monoclinic barium iridate (C2/c) by DFT-r2SCAN => largest atomic moment 0.64 μB, magnetisation 0.17 T, size of the spin polarisation at Fermi level 76 %, lead of parallel spins over the best other order 7 meV per magnetic atom; vs expt.: BaIrO3 (C2/m): net moment = 0.006 μB/atom (a weak ferromagnet's, saturated only at 20 T, at 5 K)
orthorhombic NbMoO4 (P2_12_12_1) by r2SCAN+U => largest atomic moment 1.67 μB, magnetisation 0.00 T, lead of parallel spins over the best other order -4 meV per magnetic atom
La4Nb4W5O27 (P4/mmm) by DFT-r2SCAN (remark: the magnetic order is undecided) => largest atomic moment 0.49 μB, magnetisation 0.03 T, size of the spin polarisation at Fermi level 28 %, lead of parallel spins over the best other order 3 meV per magnetic atom
CrRh3O6 (Pc) by DFT-r2SCAN (remark: the magnetic order is undecided) => largest atomic moment 2.39 μB, magnetisation 0.34 T, lead of parallel spins over the best other order 0.0 meV per magnetic atom
orthorhombic Cs4FeSbO6 (Amm2) by r2SCAN+U => largest atomic moment 3.70 μB, magnetisation 0.00 T, lead of parallel spins over the best other order -8 meV per magnetic atom
tetragonal CoGa2 (P4/mmm) by DFT-r2SCAN => largest atomic moment 0.07 μB, magnetisation 0.02 T, size of the spin polarisation at Fermi level 4 %
orthorhombic VB2O5 (Amm2) by r2SCAN+U => largest atomic moment 0.72 μB, magnetisation 0.00 T, lead of parallel spins over the best other order -16 meV per magnetic atom
orthorhombic NaAg3Bi2Ni4V6O24 (I2_12_12_1) by r2SCAN+U (remark: the magnetic order is undecided) => largest atomic moment 1.70 μB, magnetisation 0.00 T, lead of parallel spins over the best other order -1 meV per magnetic atom
monoclinic WBO3 (C2/c) by r2SCAN+U => largest atomic moment 1.27 μB, magnetisation 0.00 T, lead of parallel spins over the best other order -317 meV per magnetic atom
SrMn(CO3)2 (P-31c) by r2SCAN+U => largest atomic moment 4.29 μB, magnetisation 0.00 T, lead of parallel spins over the best other order -4 meV per magnetic atom
Ga2V3O8 (C2/c) by r2SCAN+U (remark: the magnetic order is undecided) => largest atomic moment 1.48 μB, magnetisation 0.08 T, lead of parallel spins over the best other order -22 meV per magnetic atom
Cu3Mo2O9 (P-1) by r2SCAN+U => largest atomic moment 0.71 μB, magnetisation 0.00 T, lead of parallel spins over the best other order -9 meV per magnetic atom; vs expt.: Cu3Mo2O9 (monoclinic P2_1/m, P21/m): ordered moment = 0.57 μB (for Cu, 1.6 K, neutron powder diffraction)